Calculated properties

[hybrid DFT (HSE06)] (110) Cs₃H₂F surface in I4/mmm, No. 139, slab thickness = 9.2 Å: theoretical band gap = 3.07 eV
[AM05] (001) Mg₃MoN₄ surface in C2/m, No. 12, slab thickness = 12.1 Å: theoretical band gap = 2.02 eV
[hybrid DFT (HSE06)] Pb₆Se₅Te in C2/m, No. 12: theoretical band gap = 0.87 eV
[r2SCAN+SOC] Y₃ZnGa₃Ge₂ in P6̄2m, No. 189: theoretical band gap = 0.00 eV
[hybrid DFT (HSE06)] (100) HfPt₈ surface in I4/mmm, No. 139, slab thickness = 4.2 Å: theoretical band gap = 0.00 eV
[hybrid DFT (HSE06)] Ba2In2O5 in C2/m: theoretical band gap = 3.18 eV; vs experiment: Ba2In2O5 (Ima2): optical gap 2.94 eV (at an unstated temperature, by diffuse reflectance spectroscopy, on a polycrystal)
[GW (G₀W₀@r2SCAN)] (010) KHO surface in P2₁/c, No. 14, slab thickness = 7.9 Å (remark: doubtful): theoretical band gap = 5.78 eV
[DFT (r2SCAN)] Sc2TiB6 in P6/mmm, (10-10) surface, 4.6 Å film: theoretical band gap = 0.00 eV
[evGW@r2SCAN] CsSe3 in P-1: theoretical band gap = 2.92 eV
[hybrid DFT (HSE06)] (110) YAlC surface in Cmcm, No. 63, slab thickness = 13.0 Å: theoretical band gap = 0.00 eV
[LDA (VWN)] MoSeTe in P6₃mc, No. 186, ultrathin sheet, 2L: theoretical band gap = 0.77 eV
[evGW0@r2SCAN] InGa₃P₂As₂ in Cm, No. 8: theoretical band gap = 1.62 eV